Simulation summary

DFT-LDA gives SnHfGa2Cu2O8 in Imm2 a N(E) within ~0.4 eV of E_F of 0.355 states/eV per atom, an electron spin polarization in an energy window around E_F of -21.82 % and a largest single-site spin moment (m_max) of 0.139 μB. DFT (PBE) predicts that rhombohedral KNbO3 in R3m (+2% biaxial strain in the (0001) plane) has an elastic strain energy of 7.305 meV per atom and a mean in-plane normal stress in the tension-positive convention of 4.267 GPa. DFT (PBE) gives B11 AgTi (+1.5% biaxial strain in the (001) plane) a V/N of 17.7 A^3/atom. In the lab, unstrained AgTi (P4/mmm) shows a volume of 17.17 Å³/atom (diffraction). rigid-ion Morse (force field) predicts that Zn2MgO3 in R3 (at 5 GPa) has a V/N of 11.4 A^3/atom. DFT (PBEsol) gives LuBiGa2O6 in P4/mmm a V/N of 11.1 A^3/atom. bond-order (force field) predicts that ordered Cd0.5Zn0.5Te in R3m has a minimum optical phonon frequency ω_min at the Γ point (imaginary modes negative) of 62.15 cm-1. PBE+D3(BJ) gives ReMo2NbS8 in P-6m2 (+1.6% biaxial strain in the (0001) plane, other dimensions held) a N(E) within ~0.4 eV of E_F of 0.379 states/eV per atom, an electron spin polarization in an energy window around E_F of 8.70 %, an elastic strain energy of 5.777 meV per atom and a mean in-plane normal stress in the tension-positive convention of 3.630 GPa. PET-MAD-S 1.6 (machine-learned potential) gives GeHgSTe in P4/mmm a minimum optical phonon frequency ω_min at the Γ point (imaginary modes negative) of -216.0 cm-1. DFT (PBEsol) predicts that orthorhombic indium monosulfide in Pnnm (started as P21/c) has a computed smallest valence-to-conduction band gap at the same k-point of 1.467 eV. Measurements on it find a smallest direct gap of 2.58 eV (orthorhombic, single crystal, 10 K, optical absorption). DFT (PBE) predicts that GaB5P6 in P31m (remark: without LO-TO splitting) has a highest optical phonon frequency at Γ of 782 cm-1. DFT (PBE) gives a two-dimensional crystal of TeMoO6 (remark: doubtful) a WF of 8.35 eV. DFT (PBE) gives cobalt disilicide in Cmce a N(E) within ~0.4 eV of E_F of 0.310 states/eV per atom. DFT (PBEsol) gives NiPtSi2 in Pmn2_1 (+0.75% uniaxial strain along [010]) a N(E) within ~0.2 eV of E_F of 0.273 states/eV per atom, an elastic strain energy of 0.498 meV per atom and a tension-positive uniaxial stress of 1.525 GPa. DFT-LDA gives ZnCdK2As2 in P-6m2 (remark: without LO-TO splitting) a highest optical phonon frequency at Γ of 246 cm-1. DFT (PBEsol) gives V2MgO4 in I4_1/amd (-0.5% biaxial strain in the (001) plane) a V/N of 10.3 A^3/atom. As measured, unstrained V2MgO4 (Fd-3m) has a volume of 10.66 Å³/atom (diffraction). CHGNet 0.3.0 (machine-learned potential) gives TiWTaN3 in Cm (-0.5% uniaxial strain along [010]) an elastic strain energy of 0.155 meV per atom and a tension-positive uniaxial stress of -1.018 GPa. HSE06@PBE gives Zn3HgSe4 in Pm (-1.5% biaxial strain in the (010) plane) a computed band-gap energy of 1.61 eV. DFT (PBEsol) gives Mg2Li in P-3m1 (+1.5% uniaxial strain along [11-20]) a mean strain normal to the load axis of -0.535 %. DFT (PBE) gives ordered In0.2Ga0.8As in Imm2 (on the lattice of InGa4P5) an average nearest-neighbor distance of 2.403 Å and an average nearest-neighbor distance at the 4-coordinate As site of 2.425 Å. LAK predicts that ReWS2Te2 in P3m1 (remark: doubtful: it includes the strain energy of another functional's geometry) has an E_form of -0.13 eV/atom. HSE06@PBE predicts that ordered Cd0.5Zn0.5Se in P3m1 has a computed band-gap energy of 1.61 eV. When Cd0.5Zn0.5Se (alloy, F-43m) is measured, the band gap is 2.1 eV (experimental value quoted from Adachi's 2009 compilation). DFT-LDA gives FeSi-type ruthenium monosilicide in P2_13 a V/N of 12.8 A^3/atom. r2SCAN+rVV10 predicts that hexagonal GST-225 (on the lattice of Ge2Bi2Te5) has a computed band-gap energy of 0.51 eV. In the lab, unstrained Ge2Sb2Te5 (hexagonal, P-3m1) shows an optical gap of 0.5 eV. r2SCAN meta-GGA gives cubic boron antimonide a static dielectric constant κ of 11.4. DFT (PBEsol) predicts that a two-dimensional crystal of PbMgO2 (+1.5% biaxial strain in its plane) has a computed band-gap energy of 2.68 eV. GFN1-xTB (tight binding) gives Bi4Pb7Se13 in C2/m (+0.5% uniaxial strain along [100]) a V/N of 26.1 A^3/atom. In the lab, unstrained Bi4Pb7Se13 (C2/m) shows a volume of 28.43 Å³/atom (100 K, diffraction). DFT (PBE) predicts that Cr2InAgO8 in I-4 (+1.6% biaxial strain in the (001) plane) (remark: doubtful) has a computed smallest valence-to-conduction band gap at the same k-point of 0.615 eV. DFT (PBE) gives Co2Mo in Fd-3m a N(E) within ~0.2 eV of E_F of 1.579 states/eV per atom, an electron spin polarization in an energy window around E_F of -34.30 % and a largest single-site spin moment (m_max) of 0.798 μB. DFT (PBEsol) gives AgAlCl4 in P-42c (remark: doubtful) a minimum optical phonon frequency ω_min at the Γ point (imaginary modes negative) of 23.06 cm-1. DFT (PBE) gives Ga8Ni4Sr in I4/mmm a V/N of 15.1 A^3/atom. rSCAN predicts that a sheet of NbSe2 (+2.4% uniaxial strain in its plane, at right angles to a shortest lattice vector, other dimensions held) has a N(E) within ~0.2 eV of E_F of 0.878 states/eV per atom. PET-MAD-S 1.6 (machine-learned potential) gives Ge2SSe in R-3m a V/N of 21.2 A^3/atom.